We ran PBEsol on HfAu2 (I4/mmm) and found that its near-Fermi-level density of states (DOS, window half-width ≈ 0.4 eV) is 0.451 states/eV per atom. When MgTiZn (#129) is calculated with PET-MAD-S 1.6 (machine-learned potential) (remark: without LO-TO splitting), the highest optical phonon frequency at Γ is 269 cm-1. We ran MACE-MPA-0 (machine-learned potential) on the Zn<sub>Fe</sub> defect (9-fold site) in Fe<sub>3</sub>Al<sub>4</sub> (#139) (substituted fraction x = 1/15) and found that its substitutional energy is 0.62 eV. We ran r²SCAN on YScRhPt (P4mm) (remark: doubtful) and found that its near-Fermi-level density of states (DOS, window half-width ≈ 0.2 eV) is 0.440 states/eV per atom and its average electron speed at the Fermi level is 6.189 10⁵ m/s. We ran r²SCAN+D3(BJ) on the Cl<sub>O</sub> defect (site 1 of 3) in Ba<sub>2</sub>CuSi<sub>2</sub>O<sub>7</sub> (#113) (substituted fraction x = 1/28) and found that its net spin magnetization integrated over the cell is 3 μB and its largest local spin magnetic moment μ<sub>spin</sub> is 0.628 μB. When UB2 (P6/mmm) is calculated with OFR2, the near-Fermi-level density of states (DOS, window half-width ≈ 0.2 eV) is 0.927 states/eV per atom and the average electron speed at the Fermi level is 2.543 10⁵ m/s. When the neutral V<sub>O</sub> defect (next to 2 Mg and 2 Ti) in MgTiO<sub>3</sub> (#2) (30-atom supercell, elemental reference states) is calculated with r²SCAN, the formation energy is 6.35 eV. When RbMnP (P4/nmm) is calculated with PBEsol, the lattice constant c is 11.21 Å. Experimentally, it has c = 7.989 Å (292 K, neutron powder diffraction). When the Pt<sub>Ta</sub> defect in Ca<sub>2</sub>Ta<sub>2</sub>O<sub>7</sub> (#227) (substituted fraction x = 1/8) is calculated with r²SCAN, the substitutional energy is 9.90 eV. We ran r²SCAN on the B<sub>Si</sub> defect (site 3 of 3) in Si<sub>5</sub>GeSn<sub>4</sub> (#119) (substituted fraction x = 1/15) and found that its substitutional energy is 1.25 eV. When the (110) face of NaReF<sub>6</sub> (#225) (thickness t = 8.9 Å) is calculated with r²SCAN, the largest local spin magnetic moment μ<sub>spin</sub> is 1.169 μB. We ran PBEsol on the (11-20) face of IrCo<sub>3</sub> (#187) (thickness t = 6.4 Å) and found that its magnetization M is 1.36 μB/atom. When the neutral V<sub>Pb</sub> defect (next to 6 Te) in Pb<sub>4</sub>CdSTe<sub>4</sub> (#12) (cell size N<sub>atoms</sub> = 30) is calculated with AM05 (remark: doubtful: the moment doesn't fit the electron count, so bands are partly filled on this k-mesh), the net spin magnetization integrated over the cell is 0.871 μB and the largest local spin magnetic moment μ<sub>spin</sub> is 0.045 μB. We ran PET-OMat-S (machine-learned potential) on YZr<sub>3</sub> (#194) and found that its E<sub>f</sub> is 0.06 eV per atom. When In substituting for Pd (site 2 of 3) in La4PtPd3 (Pmm2) (16.7% In) is calculated with r²SCAN, the near-Fermi-level density of states (DOS, window half-width ≈ 0.4 eV) is 0.728 states/eV per atom. When TaNb<sub>2</sub>VC<sub>2</sub> (#156) is calculated with PBEsol, the E<sub>f</sub> is -0.53 eV per atom. When the (11-20) face of Mn<sub>2</sub>SnF<sub>6</sub> (#162) (thickness t = 8.3 Å) is calculated with PET-OMat-S (machine-learned potential), the surface energy γ is 0.33 J m⁻². When LaAu2Ag2 (I4/mmm) is calculated with WC, the near-Fermi-level density of states (DOS, window half-width ≈ 0.2 eV) is 0.408 states/eV per atom. When CaHfNi2 (P4/mmm) is calculated with LDA, the near-Fermi-level density of states (DOS, window half-width ≈ 0.4 eV) is 0.632 states/eV per atom. We ran LDA on the neutral V<sub>Sb</sub> defect (next to 1 Ga and 3 In) in In<sub>4</sub>GaAs<sub>3</sub>Sb<sub>2</sub> (#8) (cell size N<sub>atoms</sub> = 30) (remark: doubtful: the moment doesn't fit the electron count, so bands are partly filled on this k-mesh) and found that its net spin magnetization integrated over the cell is 0.587 μB and its largest local spin magnetic moment μ<sub>spin</sub> is 0.098 μB. We ran HSEsol on a (100) slab of Rh<sub>2</sub>Ge (thickness of about 11 Å, with substitution of the outermost Rh by Co) (remark: doubtful) and found that its electron work function is 4.40 eV. We ran BEEF-vdW on the (001) face of NbVMo<sub>3</sub> (#63) (thickness t = 8.8 Å) and found that its near-Fermi-level density of states (DOS, window half-width ≈ 0.2 eV) is 0.799 states/eV per atom. We ran r²SCAN on the (10-10) face of hexagonal BaBr<sub>2</sub> (thickness t = 7.3 Å) and found that its average nearest-neighbor distance ⟨d<sub>NN</sub>⟩ is 3.173 Å, its geometric slab thickness excluding atomic radii is 7.217 Å and its minimum interatomic distance is 3.097 Å. When the neutral Ti<sub>Zn</sub> defect in Ti<sub>2</sub>NbZn (#139) (cell size N<sub>atoms</sub> = 36) is calculated with PBEsol, the near-Fermi-level density of states (DOS, window half-width ≈ 0.4 eV) is 1.087 states/eV per atom. We ran BEEF-vdW on the (010) surface plane of barytocalcite BaCaC2O6 (d_slab = 7.8 Å) and found that its ionization potential (IP) is 5.83 eV. We ran PBEsol on NaCuC<sub>2</sub> (#123) and found that its incompressibility is 46 GPa. When the (11-20) face of Nb<sub>2</sub>WTiC<sub>4</sub> (#160) (thickness t = 7.7 Å) is calculated with r²SCAN, the computed band gap E<sub>g</sub> is 0.00 eV. We ran PET-OMAD-S (machine-learned potential) on Hf<sub>4</sub>ZrSnN<sub>8</sub> (#38) and found that its E<sub>f</sub> is -1.42 eV per atom. We ran PBEsol on a (010) slab of Hf<sub>5</sub>TaC<sub>6</sub> (parent-cubic {110} orientation, thickness of about 15 Å, with replacement of the outermost carbon by silicon) and found that its near-Fermi-level density of states (DOS, window half-width ≈ 0.2 eV) is 0.333 states/eV per atom. We ran HSE06 on the neutral V<sub>As</sub> defect (site 1 of 5) in In<sub>4</sub>Ga<sub>3</sub>P<sub>2</sub>As<sub>5</sub> (#160) (42-atom supercell, elemental reference states) (remark: doubtful: it includes the strain energy of another functional's geometry) and found that its formation energy is 2.74 eV. We ran r²SCAN+rVV10 on the (110) surface of NbPd (P4/mmm) (5.9 Å film) (remark: doubtful: it includes the strain energy of another functional's geometry) and found that its surface energy γ is 2.51 J m⁻². We ran r²SCAN on the neutral P<sub>Mn</sub> defect in MnNi<sub>5</sub>P (#123) (28-atom supercell, elemental reference states) and found that its formation energy is -0.22 eV.